DFT results

formula  space group  case  lab value  theory  V/N [Å³/atom]
Ga3Ir5Mg4  I-4m2  -  -  r2SCAN  15
NiFeP  P-62m  -  -  PBE  11
Cs3LiPb4  R3m  -  -  r2SCAN  53
ScSbO4  I41/a  -  -  r2SCAN  11
BiBaK  P6_3/mmc  -  -  r2SCAN+rVV10  40
Pd2MnF6  P-31m  -  -  PBE0  13
Fe3Sb  I4/mmm  -  -  r2SCAN  14
KBiZrS4  Pmma  -  -  r2SCAN+rVV10  29
KCu3S3  P-6m2  -  -  r2SCAN  19
Co2YBaO5  P4mm  -  Co2YBaO5 (P4/mmm): volume 12.61 Å³/atom (diffraction)  r2SCAN+U  13
indium bismuthide  P4/nmm  -  volume 29.88 Å³/atom (diffraction)  r2SCAN+rVV10  30
RhFe3N  P4/mmm  -  -  r2SCAN  12
Ga2RhRuY2  Pmn2_1  -  -  PBE  19
NiCu4O5  C2  -  -  r2SCAN  10
Ga3CoSm2  Pmm2  -  -  r2SCAN  20
HgYCsTe3  Cmcm  -  -  r2SCAN  38
TiVBN  Cmcm  -  -  r2SCAN  9
KLuCr2O8  I-4  -  -  r2SCAN  13
TlAu3Na2  R-3m  -  -  PBE  23
vanadium pentoxide  Cc  spin polarisation off  V2O5 (Pmmn): volume 12.91 Å³/atom (diffraction)  r2SCAN  19
Ba2BN2Br  R-3m  -  -  r2SCAN  26
AlNiHf  P-62c  -  -  r2SCAN  15
RuFeO4  P2_1/c  -  -  HSE06  10
iron(III) niobate  P2_12_12  -  FeNbO4 (P2/c): volume 10.82 Å³/atom (diffraction)  r2SCAN+rVV10  11
AgBiTe2  P63mc  -  AgBiTe2 (P-3m1): volume 29.89 Å³/atom (diffraction)  r2SCAN+rVV10  32
hexagonal potassium bismuthide  P6_3/mmc  -  volume 45.17 Å³/atom (diffraction)  r2SCAN+rVV10  44
MgPt4Zn3  P4/mmm  -  -  r2SCAN  14
MnCo3F12  P-1  -  -  r2SCAN+U  12
AlMn5CrGe  R3m  -  -  r2SCAN  15
chromium nitride  P6_3mc  -  CrN (Fm-3m): volume 8.92 Å³/atom (diffraction)  PBE  8
AlPd5I2  I4/mmm  -  volume 20.07 Å³/atom (diffraction)  PBE  22
Mo2KF6  I-4m2  -  -  r2SCAN+U  18